Q: What does PBEsol give for face-centered cubic Ru?
A: The volume is 13.4 Å³/atom.
Experimentally, Ru (P63/mmc) has a volume of 13.55 Å³/atom (diffraction).

Q: What does PBE+D3(BJ) give for Pt3TaS2Se6 (space group Pm, no. 6) (+2% biaxial strain in the (010) plane)?
A: The volume is 20.9 Å³/atom.

Q: What does revPBE give for NbZr3O8 (space group R-3m, no. 166)?
A: The volume is 11.2 Å³/atom.

Task: estimate the PBEsol result for tetragonal PbTiO3 (space group P4mm) (-1% biaxial strain in the (001) plane).
Answer: volume 12.8 Å³/atom
Experiment gives unstrained PbTiO3 (P4mm) a volume of 12.67 Å³/atom (158 K, diffraction).

Q: What does PBE+D3 give for PbLi2SiO4 (space group Pmmm, no. 47)?
A: The volume is 10.8 Å³/atom.

Q: What does PET-OMat-S (machine-learned potential) give for VZrN2 (space group P-6m2, no. 187) (at 7.5 GPa)?
A: The volume is 10.0 Å³/atom.

Task: estimate the PET-OMat-S (machine-learned potential) result for LiMnVF6 (space group P42nm).
Answer: volume 12.3 Å³/atom
As measured, it has a volume of 11.72 Å³/atom (293 K, diffraction).

Q: What does r2SCAN give for In2PAs (space group R3m)?
A: The volume is 27.1 Å³/atom.

Q: What does LDA give for MoReTe4 (space group P-6m2)?
A: The volume is 23.9 Å³/atom.

Task: estimate the MACE-MPA-0 (machine-learned potential) result for Ge7S3Se4 (space group R3m, no. 160) (R3m order with 29% unlike pairs).
Answer: volume 22.5 Å³/atom

Q: What does LDA give for KMg7 (space group P-6m2)?
A: The volume is 24.9 Å³/atom.

Task: estimate the LDA result for AlZrB4 (space group Pmmm, no. 47).
Answer: volume 9.1 Å³/atom

Q: What does revPBE give for InScN2 (space group P4/mmm)?
A: The volume is 12.6 Å³/atom.

Q: What does PET-OMat-S (machine-learned potential) give for ordered In0.6Al0.4As0.4Sb0.6 (space group Imm2, no. 44) (-3% uniaxial strain along [001])?
A: The volume is 30.8 Å³/atom.

Q: What does PBE give for AlInO3 (space group C2/m, no. 12)?
A: The volume is 12.2 Å³/atom.

Q: What does PBEsol give for ordered Hg0.5Cd0.5BaO2 (space group P4/mmm, no. 123)?
A: The volume is 20.5 Å³/atom.